Task: estimate the Stillinger-Weber (force field) result for HgZn3S4 in P3m1 (remark: without LO-TO splitting).
Answer: top optical phonon 460 cm-1

Task: estimate the DFT-PBE result for lithium tantalate in Pnma (remark: doubtful: it includes the strain energy of another functional's geometry).
Answer: energy relative to the Cmcm structure -35.50 meV/atom

Task: estimate the DFT-PBEsol result for HgCd3S2Se2 in P3m1 ((0001) plane strained biaxially by +2%, remaining dimensions unchanged).
Answer: computed smallest direct gap 0.154 eV

Task: estimate the DFT-r2SCAN result for CdZnSn4O10 in Amm2 (under biaxial strain of +2% in the (010) plane).
Answer: longest distance from Cd to its first shell of neighbours 2.500 Å and strain normal to the (010) plane -1.939 %

Task: estimate the DFT-PBEsol result for LiSrGaP2 in I-4m2 (uniaxial strain ∥ [110]: +2%, transverse dimensions constant).
Answer: lowest optical phonon at the zone centre (negative if imaginary) 69.98 cm⁻¹

Q: What does DFT-PBE give for CdZnSSe in P3m1 (under biaxial strain of +2% in the (0001) plane)?
A: The computed band gap is 0.65 eV.
Measurements on Cd0.5Zn0.5S0.5Se0.5 (wurtzite, P63mc) find a band gap of 2.45 eV (film, 300 K, optical transmission).

Task: estimate the DFT-PBE result for MgCdSe2 in P3m1.
Answer: density 4.315 g/cm³, mean distance to the nearest neighbour 2.622 Å, lattice constant a 4.321 Å, lattice constant c 7.012 Å and mean distance from the Se site to its 4 nearest neighbours 2.642 Å

Q: What does DFT (LDA) give for SnPtSe4 in P-3m1 (under biaxial strain of -1.5% in the (0001) plane)?
A: The density of states within about 0.2 eV of the Fermi level is 0.150 states/eV per atom.